compound, space group, system, lab value, functional, remark, computed band-gap energy [eV]
fluorite-type LaH2, Fm-3m, -, "band gap 0 eV (a metal, no gap)", DFT-LDA, -, 0.0
Mg2CdHg3O6, "R3, #146", -, -, HSE06+D3(BJ), -, 0.7
In8SeSTe6, Cmm2, at 3 GPa, -, HSE03, "doubtful: the step to a band edge, which was taken from another method's bands, may not hold here", 0.0
K2NaAsCl6, "Fm-3m, #225", -, -, HSE06@PBE, -, 4.0
PrBiSe2Cl2, P4mm, -, -, HSE, -, 2.3
PbAl2ZrO6, I-42m, -, -, r²SCAN, -, 2.3
GaN, "P63/mmc, #194", under an applied pressure of 3 GPa, "GaN (hexagonal, P63mc) at ambient pressure: band gap 3.45 eV", rev-vdW-DF2, -, 1.3
antiperovskite Li3OCl, -, ε_biax = +1.5% in the (111) plane, -, GW (G0W0 from PBE), -, 7.1
Sr2MgWO6, I4/m, -, "optical gap 3.6 eV (at room temperature, from the onset of optical absorption)", HSE06@PBE, -, 4.9
rutile SnO2, P42/mnm, -, band gap 3.7 eV (rutile), GW (G0W0 from LDA), -, 2.7
Al5PAs2Sb2, Cm, +2.4% uniaxial strain along [001], -, GGA-PBE, -, 0.9
ordered Hf0.5Zr0.5SSe, "Cm, #8", +0.75% axial strain in the [001] direction, -, GW (G0W0 from PBE), -, 1.2
Zr2GeSiO8, I-4, -3% uniaxial strain along [100], -, HSE06@PBE, -, 6.2
HfZrO4, R-3m, at 3 GPa, -, r²SCAN, -, 4.0
InGaN2, P3m1, at 6 GPa, "In0.5Ga0.5N (alloy, wurtzite, P63mc): band gap 1.75 eV (film, 295 K, optical absorption)", HSEsol, -, 1.4
TiO2-II, "Pbcn, #60", -, "TiO2 (Pbcn): optical gap 3.18 eV (nanostructure, roughly, taken as an indirect gap, at an unstated temperature, by EELS and diffuse reflectance, on a nanocrystalline powder)", DFT-LDA, -, 2.5
cubic KCdF3, "Pm-3m, #221", under an applied pressure of 3 GPa, -, GW (G0W0 from PBE), -, 6.1
rock-salt BaS, Fm-3m, "+2% uniaxial strain along [110], other dimensions held", unstrained BaS (Fm-3m): band gap 4.0 eV, B3LYP, -, 3.6
ordered GeS1.75Se0.25, "R3m, #160", -, -, GGA-PBEsol, -, 0.0
ordered W0.25Mo0.75S0.75Se1.25, "P3m1, #156", -, -, HSE06@PBE, -, 1.1
tetragonal WO3, "P4/ncc, #130", -, WO3 (P21/c): band gap 2.7 eV, GGA-PBEsol, -, 0.9
PbSrTi2O6, Pmm2, -, Pb0.5Sr0.5TiO3 (alloy): optical gap 3.55 eV (film), GGA-PBE, -, 2.3
ordered Hf0.5Zr0.5GeO4, "I-4, #82", ε_biax = +2% in the (001) plane, -, GGA-PBE, -, 3.6
InGa4ScN6, Cm, on the lattice of InGa4AlN6, -, GGA-PBEsol, -, 1.8